SnPb3Si (R3m); PET-MAD-S 1.6 (machine-learned potential); elastic constant C44: 13.77 GPa
CdHgSTe (R3m); PET-OMAD-S (machine-learned potential); elastic constant C44: 9.51 GPa; Poisson's ratio (Hill average): 0.373; longitudinal speed of sound in a polycrystal: 3.077 km/s; transverse speed of sound in a polycrystal: 1.383 km/s; elastic Debye temperature: 150.2 K
tetragonal hafnium niobium carbide (HfNbC2) (P4/mmm); PET-MAD-S 1.6 (machine-learned potential); elastic constant C44: 138.5 GPa; Poisson's ratio (Hill average): 0.215; longitudinal speed of sound in a polycrystal: 6.834 km/s; transverse speed of sound in a polycrystal: 4.119 km/s; elastic Debye temperature: 596.3 K
tetragonal intermetallic FeCo2Mn2 (I4/mmm); MACE-MPA-0 (machine-learned potential); elastic constant C44: 128.0 GPa; Poisson's ratio (Hill average): 0.255; longitudinal speed of sound in a polycrystal: 5.635 km/s; transverse speed of sound in a polycrystal: 3.233 km/s; elastic Debye temperature: 482.9 K
tetragonal strontium copper gallium phosphide (SrCuGaP2) (I-4m2); PET-OMat-S (machine-learned potential); elastic constant C44: 12.98 GPa
fcc iridium (Fm-3m); PW91; elastic constant C44: 247.4 GPa [measured: C44 = 256 GPa (single crystal, 300 K)]
Ca2FeVO6 (P4/mmm); PET-OMat-S (machine-learned potential); elastic constant C44: 60.81 GPa
LiCaAgAl (F-43m); DFT-PBE; elastic constant C44: 12.86 GPa; Poisson's ratio (Hill average): 0.379; longitudinal speed of sound in a polycrystal: 3.909 km/s; transverse speed of sound in a polycrystal: 1.727 km/s; elastic Debye temperature: 213.0 K
rhombohedral BiMn2O6Sb (R3); PET-OMat-S (machine-learned potential); elastic constant C44: 35.56 GPa
simple cubic antimony; TPSS; elastic constant C44: 8.34 GPa
Mg5S4Se (I4/mmm); SevenNet-0 (machine-learned potential); elastic constant C44: 41.38 GPa; Poisson's ratio (Hill average): 0.289; longitudinal speed of sound in a polycrystal: 6.266 km/s; transverse speed of sound in a polycrystal: 3.416 km/s; elastic Debye temperature: 428.9 K
cubic intermetallic LiPtGa2 (Fm-3m); DFT (LDA); elastic constant C44: 74.33 GPa; Poisson's ratio (Hill average): 0.376
beta′-AgZn; DFT-PBE; elastic constant C44: 54.32 GPa; Poisson's ratio (Hill average): 0.393 [measured: C44 = 54.8 GPa (ultrasonic pulse-echo data of Matsuo 1980)]
rhombohedral LAO (R-3c); SevenNet-l3i5 (machine-learned potential) (remark: doubtful: the cell is unstable against strain in DFT); elastic constant C44: 93.59 GPa; Poisson's ratio (Hill average): 0.286; longitudinal speed of sound in a polycrystal: 6.908 km/s; transverse speed of sound in a polycrystal: 3.784 km/s; elastic Debye temperature: 562.4 K [measured: C44 = 121 GPa (Brillouin scattering and ultrasound)]
rhombohedral zinc hafnium tin oxide (Zn2HfSnO6) (R3); MACE-MPA-0 (machine-learned potential); elastic constant C44: 78.17 GPa; Poisson's ratio (Hill average): 0.250; longitudinal speed of sound in a polycrystal: 5.691 km/s; transverse speed of sound in a polycrystal: 3.286 km/s; elastic Debye temperature: 475.6 K
ZrSiC2 (P63mc); SevenNet-l3i5+D3(BJ) (machine-learned potential) (remark: doubtful: the cell is unstable against strain in DFT); elastic constant C44: 17.04 GPa; Poisson's ratio (Hill average): 0.362; longitudinal speed of sound in a polycrystal: 6.579 km/s; transverse speed of sound in a polycrystal: 3.060 km/s; elastic Debye temperature: 430.9 K